Calculated properties

* MnCoGe (space group P63/mmc): DFT (PBEsol) density of states within about 0.2 eV of the Fermi level 0.795 states/eV per atom, spin polarisation near the Fermi level -11.33 %, largest spin moment on one atom 2.494 μB [experiment: ordered moment = 2.4 μB (hexagonal Ni2In-type, for Mn, NMR)]
* MgZnGeSb$_2$ (space group #187), under an applied pressure of 1.5 GPa: r2SCAN meta-GGA density of states within about 0.2 eV of the Fermi level 0.348 states/eV per atom
* Ni$_3$Au$_3$Sn$_2$ (space group #166), under biaxial strain of +1.5% in the (11$\bar{2}$0) plane: r2SCAN meta-GGA density of states within about 0.2 eV of the Fermi level 0.439 states/eV per atom, energy relative to the unstrained cell 1.180 meV/atom, mean in-plane stress, positive in tension 0.817 GPa
* PtCoCu2 (space group R3m): optB88-vdW density of states within about 0.2 eV of the Fermi level 0.851 states/eV per atom, mean Fermi velocity 3.638 10⁵ m/s, spin polarisation near the Fermi level -59.89 %, largest spin moment on one atom 1.719 μB
* Ba2TaTiO6 (space group Fm-3m): DFT (PBEsol) density of states within about 0.2 eV of the Fermi level 0.218 states/eV per atom, shear modulus (Hill average) 106.9 GPa, Young's modulus (Hill average) 267.6 GPa, elastic constant C11 328.6 GPa, elastic constant C12 105.4 GPa, elastic constant C44 103.8 GPa
* Hf$_3$TiCN$_3$ (space group #99), under biaxial strain of +1% in the (110) plane: r2SCAN meta-GGA density of states within about 0.2 eV of the Fermi level 0.311 states/eV per atom, energy relative to the unstrained cell 4.141 meV/atom, mean in-plane stress, positive in tension 5.817 GPa
* LaCu$_2$Si$_2$ (space group #139): r2SCAN meta-GGA density of states within about 0.2 eV of the Fermi level 0.271 states/eV per atom
* Fe$_2$Co$_2$Ni$_3$ (space group #107): DFT-LDA density of states within about 0.2 eV of the Fermi level 1.088 states/eV per atom, spin polarisation near the Fermi level -53.64 %, largest spin moment on one atom 2.521 μB